DFT results

formula	space group	system	theory	remark	result	expt.
La2Ni2O5	C2/c	at 6 GPa	HSE06	-	calculated energy band gap 2.02 eV	-
2H-TaSe2	P63/mmc	-2% uniaxial strain along [11-20]	r²SCAN+D3(BJ)	-	mean atomic volume 22.0 Å^3/atom	unstrained TaSe2 (P63/mmc): volume = 21.58 Å³/atom (diffraction)
Mn2Ga3	P4/m	spins ferromagnetic	PBEsol	-	formation energy -0.08 eV/atom	-
Mg3Zn3Se5Te	P3m1	-	Hartree-Fock	-	calculated Eg (direct) 7.868 eV	-
Cd4SnTe5	I4/mmm	-	AM05	doubtful: it includes the strain energy of another functional's geometry	formation energy -0.25 eV/atom	-
CdHg2ZnTe4	R3m	on the lattice of PbHg2ZnTe4	HSE06	-	density of states within about 0.2 eV of the Fermi energy 0.406 states/eV per atom	-
PbI2	-	sheet, -0.5% biaxial strain in its plane	WC	-	electron affinity (EA) 3.83 eV	-
NaB6C	Amm2	-	HSE06	-	me* 0.35 m0	-
Ba3SSe2	P-3m1	-1% biaxial strain in the (11-20) plane	HSE06	-	calculated Eg (direct) 3.081 eV; total energy per atom referenced to zero strain 1.348 meV per atom; average in-plane normal stress (+ tensile, − compressive) -0.804 GPa	-
Si3Ge6C	R3m	-1% uniaxial strain along [0001]	PBEsol	-	density of states within about 0.2 eV of the Fermi energy 0.072 states/eV per atom; total energy per atom referenced to zero strain 1.143 meV per atom; uniaxial stress (tension positive) -1.801 GPa	-
SiSeS	Pbcm	Pbcm order with 67% unlike pairs	LDA	doubtful: it includes the strain energy of another functional's geometry	energy per atom referenced to the Pbcm-ordered phase with 33% unlike pairs 1.122 meV per atom	-
SrCuCrS3	Cmcm	spins parallel	HSE06	-	calculated energy band gap 1.11 eV	-
C7H10NO5P	P-1	at 2 GPa	rVV10	-	mean atomic volume 8.3 Å^3/atom	C7H10NO5P (P-1) at ambient pressure: volume = 9.23 Å³/atom (100 K, diffraction)
MgZr4N5	Immm	-1.5% biaxial strain in the (001) plane	HSE06	-	calculated energy band gap 0.00 eV	-
cubic Y2O3	Ia-3	-	SevenNet-0 (machine-learned potential)	-	formation energy -3.59 eV/atom	formation enthalpy = -1905.3 kJ/mol (298 K)
C2H6Br5SeTa	Cmc21	-	r²SCAN+D3(BJ)	doubtful	me* 3.78 m0	-
Co2Pt3Ni3	Pm	-	rev-vdW-DF2	doubtful: it includes the strain energy of another functional's geometry	formation energy -0.06 eV/atom	-
RuNi3	Pm-3m	-	PET-OMat-S (machine-learned potential)	-	minimum optical phonon frequency ω_min at the Γ point (imaginary modes negative) 178.5 cm-1	-
Sr6TaO8	Fm-3m	-	LDA	-	mean atomic volume 16.3 Å^3/atom	-
Cs4In4Po3Te	Cm	-	r2SCAN	-	mean atomic volume 44.9 Å^3/atom	-
ZrRhPdAg	Pmmm	on the lattice of ZrRhPdCu	PET-OMat-S (machine-learned potential)	-	Hill shear modulus 94.37 GPa; Young's modulus (Voigt–Reuss–Hill average) 249.4 GPa; Poisson's ratio νH in the Hill approximation 0.322; polycrystalline longitudinal sound velocity 5.701 km s⁻¹; vt (polycrystal) 2.924 km s⁻¹; ΘD (elastic) 392.2 K	-
CrCo5	Cmmm	-	MACE-MPA-0 (machine-learned potential)	-	Hill shear modulus 114.6 GPa; Young's modulus (Voigt–Reuss–Hill average) 289.1 GPa; Poisson's ratio νH in the Hill approximation 0.261; polycrystalline longitudinal sound velocity 6.331 km s⁻¹; vt (polycrystal) 3.600 km s⁻¹; ΘD (elastic) 538.2 K	-
Zr2Hf2PtSe10	P3m1	-	r²SCAN+rVV10	-	mass density 6.838 g/cm^3; average distance from each atom to its closest neighbor 2.646 Å; cell length a 3.756 Å; cell length c 30.29 Å; mean bond length between the Hf site and its 6 nearest neighbours 2.668 Å	-
TiCo6Ge6	P6/mmm	-3% uniaxial strain along [11-20]	r2SCAN	-	cell length a 4.973 Å; cell length c 7.658 Å; mass density 8.635 g/cm^3; average distance from each atom to its closest neighbor 2.412 Å; shortest Ti–X distance (X in the first shell) 2.551 Å; distance from Ti to its farthest first-shell neighbor 3.136 Å	-
CsInSe	P4/nmm	-	r2SCAN	-	me* 0.48 m0	-
Ti8AgPdZn2	I4/mmm	-	HSE06	-	density of states within about 0.4 eV of the Fermi energy 0.430 states/eV per atom	-
Ca2PbO3	P-3m1	-	LDA+U	-	hole effective mass mh* harmonically averaged over directions 0.659 m0	-
Ag8CuSn3	P3m1	-	HSE06	-	formation energy 0.11 eV/atom	-
Pd6BBi2	Fm-3m	-	PET-OMat-S (machine-learned potential)	-	minimum optical phonon frequency ω_min at the Γ point (imaginary modes negative) 50.87 cm-1	-
BaCaMnO4	I4mm	-	PBEsol	-	hole effective mass mh* harmonically averaged over directions 1.679 m0; Hill shear modulus 61.11 GPa; Young's modulus (Voigt–Reuss–Hill average) 154.0 GPa; frequency of the highest optical mode at Γ in the computed cell 751.9 cm-1; largest atomic spin magnetic moment 2.365 μB; Poisson's ratio νH in the Hill approximation 0.260	-
SrAuAs	P-6m2	at 0.5 GPa	r2SCAN	-	mean atomic volume 24.7 Å^3/atom	-
Na3GaI4	I4/mmm	+3% uniaxial strain along [110]	TASK	-	calculated energy band gap 3.18 eV	-